Computed values

RuSeTe [Pmn2₁] | rSCAN | hole effective mass mh* harmonically averaged over directions: 0.597 m_e
In₃GaP₄ [Amm2], with +2.25% equibiaxial strain applied parallel to (001) | HSE06@PBE | calculated widest DOS gap near the Fermi level EF: 1.081 eV | calculated occupied-unoccupied gap: 1.081 eV; vs measured: In0.75Ga0.25P (P63mc): band gap = 1.6 eV (nanostructure, 10 K, photoluminescence assigned to band-to-band emission)
Cs₂AgYF₆ [Fm-3m], neutral Y-site vacancy, 40-atom cell, μi = μi(pure element) | SevenNet-l3i5 (machine-learned potential) | formation energy E_f: 12.0 eV
MoReS4 [Pm], sheet, 1 layer | PET-OMat-S (machine-learned potential) (remark: doubtful: it includes the strain energy of another functional's geometry) | E_f: -0.6 eV/atom
PdTeSe [P3m1], (11-20)-oriented surface, d_slab = 5.9 Å | r2SCAN+rVV10 | electron work function: 5.2 eV
GaAlN2 [P3m1], neutral Ga vacancy (site 2 of 2), 32-atom cell, from the pure elements | PBEsol (remark: doubtful: it includes the strain energy of another functional's geometry) | formation energy E_f: 7.3 eV
GeSi₃ [R3m], neutral Si-site vacancy (next to 1 Ge and 3 Si), 28-atom supercell | PBEsol (remark: doubtful: the moment doesn't fit the electron count, so bands are partly filled on this k-mesh) | total spin moment ms of the cell: 0.667 Bohr magnetons | maximum atom-resolved spin moment: 0.034 Bohr magnetons
NbZrN₂ [P-6m2], S at the N position, site fraction 1/18 | MACE-MPA-0 (machine-learned potential) | substitution energy E_sub: 2.2 eV
Sn2GeSiO8 [P2/m] | MACE-MPA-0 (machine-learned potential) (remark: doubtful: the cell and its end members may not have kept one structure) | mixing enthalpy with respect to P2/m Ge₃SiO₈ and P2/m Sn₃SiO₈: 26.83 meV/atom
RuSn₂ [I4/mcm], (101)-oriented surface, d_slab = 8.5 Å | PET-OMat-S (machine-learned potential) | surface energy σ: 0.9 J m-2
CoNiB₂ [Pmn2₁], (100)-oriented surface, d_slab = 8.9 Å | MACE-MPA-0 (machine-learned potential) | surface energy σ: 2.6 J m-2
Fe₂PtPdB₂ [Fmm2] | PBE | density of states within about 0.4 eV of the Fermi energy: 0.651 states/eV per atom | spin polarisation near the Fermi level: -39.84 % | maximum atom-resolved spin moment: 2.388 Bohr magnetons
AuCu₄ [R-3m], (10-11)-oriented surface, d_slab = 6.9 Å | r2SCAN+rVV10 | density of states within about 0.2 eV of the Fermi energy: 0.297 states/eV per atom
HfGeSi4N8 [R3m] | r2SCAN+rVV10 | mean atomic volume: 9 Å³/atom
SnPtSSe₃ [C2/m] | rev-vdW-DF2 (remark: without LO-TO splitting) | highest Γ-point phonon frequency: 297 cm⁻¹
Zr2Fe [I4/mcm], neutral H interstitial, 24-atom cell | PBEsol | density of states within about 0.4 eV of the Fermi energy: 1.071 states/eV per atom
AlN [F-43m], (110)-oriented surface, d_slab = 14.0 Å | r2SCAN+D3(BJ) | E_vac − E_CBM: 2.7 eV; vs measured: AlN (wurtzite, P63mc): electron affinity = 1.9 eV (298 K)
LaCu2Ge2 [I4/mmm], (100) surface, 8.5 Å film | r2SCAN+rVV10 (remark: doubtful: it includes the strain energy of another functional's geometry) | surface energy σ: 1.6 J m-2
yuanjiangite (AuSn), (10-10)-oriented surface, d_slab = 7.6 Å | PBE | density of states within about 0.2 eV of the Fermi energy: 0.561 states/eV per atom
BaAl₂Si₂ [Pnma] | PBE | unit-cell edge length a: 10.13 Å | unit-cell edge length b: 4.264 Å | c lattice constant: 10.94 Å | ρ: 3.478 g/cm3 | average nearest-neighbour interatomic distance: 2.690 Å | minimum distance between any two atoms: 2.524 Å; vs measured: a = 10.074, b = 4.226, c = 10.865 Å (10 K, diffraction, on the paper's own axes)
GeCrTe3, neutral Te-on-Cr antisite in a sheet, 30-atom cell | PBE | calculated widest DOS gap near the Fermi level EF: 0.427 eV | calculated occupied-unoccupied gap: 0.000 eV
tungstenite (WS₂) [P6₃/mmc] | r2SCAN | calculated widest DOS gap near the Fermi level EF: 1.114 eV | calculated occupied-unoccupied gap: 1.114 eV; vs measured: band gap = 1.35 eV (2H)
HgZn2S2Se [Imm2] | PBE+D4 | me*: 0.09 m_e
K₂AlF₅ [P4/mmm], neutral K interstitial, 32-atom supercell | PBEsol | calculated widest DOS gap near the Fermi level EF: 6.205 eV | calculated occupied-unoccupied gap: 0.000 eV
TiCrC₂ [R-3m] | PET-OMat-S (machine-learned potential) | E_f: -0.4 eV/atom
Ag₃Cu₅O₄ [Cm], neutral O-site vacancy (next to 4 Cu), 24-atom supercell | PBEsol | calculated widest DOS gap near the Fermi level EF: 0.489 eV | calculated occupied-unoccupied gap: 0.489 eV
MgZnSe2 [P3m1], (11-20) surface, 8.2 Å film | HSE06 | E_vac − E_CBM: 3.2 eV
1T'-MoTe₂, two-dimensional structure, 2-layer slab | r2SCAN+D3(BJ) (remark: doubtful: the average over energy may be far from the value at the Fermi level itself, and can even change the other way) | density of states within about 0.2 eV of the Fermi energy: 0.198 states/eV per atom
chalcopyrite LiInSe₂ | PBEsol | unit-cell edge length a: 5.964 Å | c lattice constant: 11.66 Å | ρ: 4.480 g/cm3 | average nearest-neighbour interatomic distance: 2.551 Å | mean separation ⟨d⟩ between indium and its 4 closest neighbors: 2.589 Å; vs measured: a = 5.807, c = 11.81 Å (powder); LiInSe2 (orthorhombic, Pna21): density = 4.47 g/cm³
InGaS₂, Ge at the Ga position in a sheet, 25% Ge substitution | SCAN | calculated widest DOS gap near the Fermi level EF: 0.923 eV | calculated occupied-unoccupied gap: 0.000 eV
ferroelectric LiTaO₃, (11-20)-oriented surface, d_slab = 5.1 Å | PBE | E_vac − E_CBM: 2.5 eV
WMo₃Se₃S₃Te₂ [Pm], neutral Te-site vacancy (next to 1 Mo and 2 W), 24-atom cell, μi = μi(pure element) | MACE-MPA-0+D3(BJ) (machine-learned potential) | formation energy E_f: 2.1 eV